Calculated properties

compound & space group & case & method & remark & result & expt. \\
\hline
TiVGe₂ & #25 & -3% equibiaxial strain in (100) & DFT-PBEsol & - & electronic DOS in a window of about ±0.2 eV centered on the Fermi energy 0.790 states/eV per atom; Fermi velocity averaged over the Fermi surface 3.211 10⁵ m/s; strain energy per atom 15.15 meV/atom; average of the two in-plane principal stresses (tension taken as positive) -3.565 GPa & - \\
Pb₂Sn₂MgS₅ & #160 & - & DFT-r2SCAN & - & V/N 24.0 Å^3/atom & - \\
TaNi₃Si₅ & #44 & - & DFT-PBEsol & - & V/N 13.8 Å^3/atom & - \\
tungsten diboride (WB₂) & #166 & - & DFT-r2SCAN & - & V/N 9.1 Å^3/atom & WB2 (P6/mmm): volume = 8.03 Å³/atom (diffraction) \\
Ca₃In₃Si₂TaO₁₄ & #150 & - & DFT-HSE06 & - & ρ 4.894 g/cm³; mean NN distance 1.886 angstrom; lattice parameter a 8.320 angstrom; cell parameter along the c axis 5.240 angstrom; mean In-site bond distance (CN = 4) 2.059 angstrom & - \\
LiFeBr₂I₂ & #5 & - & DFT-HSE06 & doubtful & harmonic average of the effective mass of holes over crystal directions 2.476 m₀ & - \\
Cu2PbTe3 & Imm2 & on the lattice of Cu2SnTe3 & DFT-r2SCAN & - & mean NN distance 2.596 angstrom; mean Pb-site bond distance (CN = 4) 2.930 angstrom & - \\
RuZn₇ & #225 & - & DFT-r2SCAN & - & calculated VBM–CBM gap 0.00 eV & - \\
YSiGe & P-6m2 & P-6m2 order with 100% unlike pairs & DFT-HSE06 & - & electronic DOS in a window of about ±0.4 eV centered on the Fermi energy 0.464 states/eV per atom & - \\
Mo2CrRhN & P4/mmm & - & DFT-PBEsol & - & lowest zone-center optical phonon frequency (negative if imaginary) -96.71 1/cm & - \\
Ti₄C₂TeSe & #187 & - & SevenNet-l3i5 (machine-learned potential) & without LO-TO splitting & top zone-centre optical mode 542 1/cm & - \\
Hg₂Pb₃S₄Se & #119 & - & DFT-PBEsol & - & electron effective mass 1.00 m₀ & - \\
Cr2Ir2C & R-3m & - & DFT-PBEsol & - & formation energy -0.21 eV/atom & - \\
La₄IrO₇ & #12 & - & DFT-r2SCAN & - & V/N 15.5 Å^3/atom & - \\
Pd₂Si₃ & #194 & - & DFT-PBEsol & - & ρ 6.343 g/cm³; mean NN distance 2.463 angstrom; lattice parameter a 3.850 angstrom; cell parameter along the c axis 12.12 angstrom; average Si-site bond length (first coordination sphere) 2.544 angstrom & - \\
Y₃O₄Br & #123 & - & BLYP & - & V/N 18.5 Å^3/atom & - \\
Ca₂BiTaO₆ & #12 & - & MACE-MPA-0 (machine-learned potential) & without LO-TO splitting & top zone-centre optical mode 718 1/cm & - \\
AgCu₈ & #148 & - & DFT-r2SCAN & - & formation energy 0.05 eV/atom & - \\
In₂Bi & #225 & - & DFT-r2SCAN & - & ρ 7.019 g/cm³; mean NN distance 3.230 angstrom; lattice parameter a 7.460 angstrom; mean Bi-site bond distance (CN = 8) 3.230 angstrom & - \\
dialuminium titanium pentaoxide (Al₂TiO₅) & #58 & - & DFT-HSE06 & - & ρ 3.235 g/cm³; mean NN distance 1.822 angstrom; lattice parameter a 7.834 angstrom; b-axis lattice constant 8.201 angstrom; cell parameter along the c axis 5.812 angstrom; mean Ti-site bond distance (CN = 4) 1.803 angstrom & Al2TiO5 (tielite (pseudobrookite type), Cmcm): density = 3.73 g/cm³ \\
Mg₃Cu₃P₄ & #215 & - & DFT-r2SCAN & - & formation energy -0.26 eV/atom & - \\
Ge₂BiSbTe₆ & #8 & - & DFT-PBEsol & - & lattice parameter a 23.28 angstrom; b-axis lattice constant 4.147 angstrom; cell parameter along the c axis 6.067 angstrom; ρ 7.041 g/cm³; mean NN distance 2.933 angstrom; cell angle beta (conventional cell) 90.01 ° & - \\
Cu6SiGe & Pmm2 & -1% uniaxial strain along [100] & DFT-r2SCAN & - & lattice parameter a 4.085 angstrom; b-axis lattice constant 5.225 angstrom; cell parameter along the c axis 4.495 angstrom; ρ 8.344 g/cm³; mean NN distance 2.522 angstrom; shortest Si nearest-neighbour distance 2.505 angstrom & - \\
Ga₃Al₂N₂P₃ & #8 & - & DFT-r2SCAN & - & ρ 3.972 g/cm³; mean NN distance 2.076 angstrom; lattice parameter a 18.62 angstrom; b-axis lattice constant 3.565 angstrom; cell parameter along the c axis 5.018 angstrom; cell angle beta (conventional cell) 105.5 ° & - \\